First-principles data

Within v2-sregTM, Al1 Mo7 (space group Fm-3m) is found to have a theoretical VBM–CBM gap of 0.00 eV.
Within r2SCAN, Be1 S5 Zn4 (space group R3m) is found to have a conduction-band effective mass of 0.22 m0.
Cd1 Pb4 Se5 (space group I4/mmm) was studied in r2SCAN, where its volume per atom equals 28.4 Å3/atom.
Cs2 F6 Na1 Zn1 (space group Fm-3m) (+0.5% (111) biaxial strain) was studied in PET-OMAD-S (machine-learned potential), where its strain energy E_s equals 0.161 meV atom⁻¹ and its ⟨σ_∥⟩ (tension positive) equals 0.340 GPa.
MgCdPt4Ga2 (space group Cmmm) was studied in HSE03, where its theoretical VBM–CBM gap equals 0.00 eV.
Cu6 Lu1 Se8 (space group Fm-3m) was studied in PBEsol, where its E_form equals -0.25 eV/atom.
Within rigid-ion Morse (force field), Ge1 Ni2 O4 (space group Fd-3m) (pressurized to 5 GPa) is found to have a volume per atom of 9.9 Å3/atom.
Within r2SCAN, Ag6 O7 Si2 (space group P2/c) is found to have a n at 589 nm of 2.460, a n at 193 nm of 1.886 and an extinction coefficient at 193 nm of 0.929.
I1 Pb1 Sb1 Se2 (space group C2/m) was studied in PBEsol, where its volume per atom equals 31.5 Å3/atom.
C1 Hf1 N2 Ti3 (space group P1) (ε = -2.4% along [100], all other strain components zero) was studied in r2SCAN, where its ⟨d_NN⟩ equals 2.082 Å, its shortest C–neighbor distance in the first coordination shell equals 2.074 Å and its maximum distance from C to its first-shell neighbors equals 2.212 Å.
B1 Ba1 Ga1 O4 (space group Pnma) was studied in G0W0+BSE, where its refractive index at 589 nm including excitonic effects equals 1.903.
Within HSE06+D3(BJ), B1 Cl5 H3 N1 Si1 Sn1 (space group P2_1/m) is found to have a theoretical VBM–CBM gap of 6.20 eV.
Co1 Ni3 (space group P6_3/mmc) (-2.4% (0001) biaxial strain) was studied in PBEsol, where its DOS within ~0.2 eV of E_F equals 1.427 states/eV per atom, its spin polarization near E_F equals -79.16 %, its largest local magnetic moment (spin contribution) equals 1.703 Bohr magnetons, its strain energy E_s equals 19.02 meV atom⁻¹ and its ⟨σ_∥⟩ (tension positive) equals -13.08 GPa. Measurements on unstrained Co1 Ni3 (Fm-3m) find an ordered moment of 1.9 μB (for Co, neutron diffraction).
B3 Cs1 S5 (space group P1) (-3% axial strain in the [100] direction) was studied in optB88-vdW (remark: doubtful), where its hole effective mass m_h* harmonically averaged over directions equals 2.192 m0.
Within MS-B86bl, Ba1 Co1 P2 V1 (space group I-4m2) is found to have a DOS within ~0.2 eV of E_F of 0.681 states/eV per atom, a spin polarization near E_F of -12.02 % and a largest local magnetic moment (spin contribution) of 1.199 Bohr magnetons.
Cr1 Mn2 O6 Zn1 (space group R3) (+1.5% (0001) biaxial strain) was studied in r2SCAN, where its largest local magnetic moment (spin contribution) equals 3.413 Bohr magnetons, its strain energy E_s equals 4.595 meV atom⁻¹ and its ⟨σ_∥⟩ (tension positive) equals 5.278 GPa.
Within PBEsol, Ti4Mo (space group R-3m) is found to have a B_0 of 136 GPa.
Within PBEsol, Bi2 Ge2 Se7 (space group C2/m) is found to have a R at 589 nm of 42.77 %, a n at 589 nm of 3.635, an extinction coefficient at 589 nm of 1.981, a n at 193 nm of 1.508 and an extinction coefficient at 193 nm of 1.618.
CdCr2Si2O8 (space group P-3c1) was studied in r2SCAN, where its total magnetic moment per atom equals 0.00 μ_B/atom.
Within LDA, As1 Bi1 Y2 (space group P4/mmm) (using the Y2AsSb cell parameters) is found to have a theoretical VBM–CBM gap of 0.00 eV.
Within optB88-vdW, O7 Y2 Zr2 (space group C2/m) is found to have a theoretical lowest direct band-gap energy E_dir of 4.567 eV.
Within r2SCAN, LuAg5 (space group C2/m) is found to have an avg. NN distance at the Lu site (12 neighbors) of 2.996 Å.
Within PBEsol, Al1 Ba1 Zn2 (space group Cmcm) is found to have an E_form of -0.18 eV/atom.
C12H16Cl2AuN4O2 (space group P-1) (+1.6% biaxial strain in (001), no Poisson relaxation) was studied in GAM, where its theoretical VBM–CBM gap equals 0.00 eV.
USbBi (space group P4/nmm) (+3.6% biaxial strain in the (100) plane, other dimensions held) was studied in PBEsol, where its total magnetic moment per atom equals 0.67 μ_B/atom.
Within LDA (VWN), Fe6 Si1 Sn1 (space group P4/mmm) (treated as non-magnetic) (remark: doubtful: it includes the strain energy of another functional's geometry) is found to have a total energy with respect to the ferromagnetically initialised solution of 104.6 meV per Fe atom.
Within r2SCAN, Cr1 F6 Pb1 (space group R-3) is found to have a DOS within ~0.2 eV of E_F of 0.602 states/eV per atom, a spin polarization near E_F of 100 % and a largest local magnetic moment (spin contribution) of 2.059 Bohr magnetons.
Al1 Ga1 S1 Se2 (space group P4_3) was studied in PBEsol, where its conduction-band effective mass equals 0.26 m0.
Ag1 Ni3 O4 (space group Fm-3m) was studied in r2SCAN, where its largest local magnetic moment (spin contribution) equals 0.510 Bohr magnetons.
Ni3S4 (space group C2/m) was studied in LDA, where its volume per atom equals 13.3 Å3/atom. In experiments on Ni3S4 (Fd-3m), the volume is 15.10 Å³/atom (diffraction).
Within PBEsol, Mn4NiAl5 (space group P4/mmm) (-2% biaxial strain in the (100) plane) is found to have a DOS within ~0.2 eV of E_F of 0.523 states/eV per atom, a spin polarization near E_F of -32.89 %, a largest local magnetic moment (spin contribution) of 2.170 Bohr magnetons, a strain energy E_s of 8.962 meV atom⁻¹ and a ⟨σ_∥⟩ (tension positive) of -5.945 GPa.
Within DD-r2SCANH, I2 Se1 Sr2 (space group P-3m1) (using the Sr2TeI2 cell parameters) (remark: doubtful: the result may have an error that comes from the set-up or the analysis) is found to have an absorption edge at α = 10 μm⁻¹ of 5.437 eV, a R at 589 nm of 9.461 %, a n at 589 nm of 1.889, a n at 193 nm of 2.317 and an extinction coefficient at 193 nm of 0.676.